BaMg2Si2 (I4/mmm): theory against experiment

Lattice constant a
- calculated, r²SCAN: 4.654 Å
- calculated, GGA-PBEsol: 4.606 Å
- lab: 4.65 Å (diffraction)

Lattice constant c
- calculated, GGA-PBEsol: 10.95 Å
- calculated, r²SCAN: 11.01 Å
- lab: 11.09 Å (diffraction)

Volume
- calculated, SCAN+rVV10: 23.47 Å³/atom
- calculated, PET-OMAD-S (machine-learned potential): 23.25 Å³/atom
- calculated, LDA: 22.62 Å³/atom
- calculated, optB86b-vdW: 23.58 Å³/atom
- calculated, r²SCAN+rVV10: 23.65 Å³/atom
- calculated, GGA-PBE: 23.98 Å³/atom
- calculated, r²SCAN: 23.86 Å³/atom
- calculated, GGA-PBEsol: 23.22 Å³/atom
- calculated, r²SCAN+SOC: 23.85 Å³/atom
- calculated, MACE-MPA-0 (machine-learned potential): 23.92 Å³/atom
- calculated, SevenNet-l3i5 (machine-learned potential): 24.07 Å³/atom
- calculated, optB88-vdW: 24.07 Å³/atom
- calculated, vdW-DF: 24.99 Å³/atom
- lab: 23.98 Å³/atom (diffraction)